DFT results

Compound	Space group	Case	Functional	Remark	Maximum zone-center phonon frequency (no LO-TO splitting) [cm^-1]	measured
Rh9 Ti1 Zr2	#164	-	GGA-PBEsol	without LO-TO splitting	242	-
La1 Lu1 Sb1 Te1	#160	-	MACE-MPA-0 (machine-learned potential)	without LO-TO splitting	138	-
Ag3 Bi6 Ni2 Pt1	#148	(0001)-plane biaxial strain: -0.5%	r2SCAN meta-GGA	without LO-TO splitting	161	-
Be2CdHgS4	I-4	-	r2SCAN meta-GGA	without LO-TO splitting	527	-
Ba2 O6 Se1 Zn1	#225	(001)-plane biaxial strain: +2.4%	PET-MAD-S 1.6+D3(BJ) (machine-learned potential)	without LO-TO splitting	637	-
Al2 N1 P1	#156	-	vdW-DF2	without LO-TO splitting	703	-
YMn2Ga2C	P4/mmm	-3% uniaxial strain along [100]	MACE-MPA-0 (machine-learned potential)	without LO-TO splitting	543	-
B2 LiPd	-	(111)-plane biaxial strain: +2%	HSE06 hybrid DFT	without LO-TO splitting	377	-
Ga3 In3 N8 Y2	#156	-	GGA-PBEsol	without LO-TO splitting	701	-
NiAs-type AlAs	P63/mmc	+2% uniaxial strain along [0001], other dimensions held	PET-OMat-S (machine-learned potential)	without LO-TO splitting	299	unstrained AlAs (zinc blende, F-43m): highest zone-centre phonon 363 cm⁻¹ (Raman)
Au1 Hf1	#129	-	MACE-MPA-0 (machine-learned potential)	without LO-TO splitting	158	-
K2YO6I	Fm-3m	-	BLYP	without LO-TO splitting	711	-
Br1 Cs1 O6 Ti1	#149	constrained to the CsTiO6I lattice	r2SCAN meta-GGA	without LO-TO splitting	659	-
As3 Be2 P1 Sn2	#5	+3% biaxial strain parallel to (001), zero out-of-plane strain	HSE06 hybrid DFT	without LO-TO splitting	490	-
Al2 B3 N5	#160	-	GGA-PBEsol	without LO-TO splitting	1207	-
Al1 As1 B3 P3	#38	-	GGA-PBEsol	without LO-TO splitting	692	-